Simulation summary

PtSbS (P213)
functional: r2SCAN+rVV10
calculated band gap: 0.00 eV
experiment: band gap = 0 eV (a metal, no gap)

TaOBr3 (Immm)
functional: HSE06+D3
calculated band gap: 3.17 eV

Cu9Ga13S24 (P-4)
functional: HSE06+D3
calculated band gap: 1.75 eV

CdSiP2 (I-42d)
functional: DD-r2SCANH with spin-orbit coupling
calculated band gap: 2.06 eV
experiment: band gap = 2.2 eV (chalcopyrite, 298 K)

La3Th (Pm-3n)
functional: r2SCAN+rVV10
calculated band gap: 0.00 eV

HfGeTe4 (Pmn21)
functional: HSE06+D3
calculated band gap: 0.86 eV
experiment: HfGeTe4 (Cmc21): band gap = 0.6 eV (UV-vis-NIR absorption)

Na3BF6 (Fm-3m)
functional: DFT-HSE06
calculated band gap: 8.81 eV

LiCoTiO4 (Imma)
functional: r2SCAN+rVV10
calculated band gap: 1.42 eV

Mg3Ga2N4 (P-3m1)
functional: DFT-r2SCAN
calculated band gap: 1.31 eV

3R-TaSe2
functional: r2SCAN+rVV10
calculated band gap: 0.00 eV
experiment: band gap = 0 eV (a metal, no gap)

PbSnI2 (R-3m)
functional: DFT-HSE06
calculated band gap: 0.00 eV

RbVTeO6 (Ima2)
functional: DFT-HSE06
calculated band gap: 3.46 eV

LaAlH6 (R-3m)
functional: DFT-r2SCAN
calculated band gap: 2.95 eV

InBr3 (R-3c)
functional: DFT-HSE06
calculated band gap: 2.12 eV

RuPb2H6 (Fm-3m)
functional: G0W0 with spin-orbit coupling
calculated band gap: 1.98 eV

LiGeSbTe3 (Cc)
functional: DFT-HSE06
calculated band gap: 0.74 eV

CsWO3(OH) (P21)
functional: DFT-HSE06
calculated band gap: 4.78 eV

CsPdTlSb2 (Cmcm)
functional: DFT-HSE06
calculated band gap: 0.59 eV

RbLiSiF6 (F-43m)
functional: DFT-r2SCAN
calculated band gap: 8.62 eV

winstanleyite (TiTe3O8), without spin polarization
functional: DFT-HSE06
calculated band gap: 4.18 eV

delafossite AgInO2 (R-3m)
functional: DFT-HSE06
calculated band gap: 1.64 eV
experiment: band gap = 2.05 eV (3-layer polytype, powder, diffuse reflectance)

LiMg4Sb3 (R-3m)
functional: DFT-r2SCAN
calculated band gap: 0.93 eV

inverse perovskite Sr3PbN
functional: DFT-PBE
calculated band gap: 0.00 eV

LiH (P63/mmc)
functional: DD-RSH-CAM
calculated band gap: 4.10 eV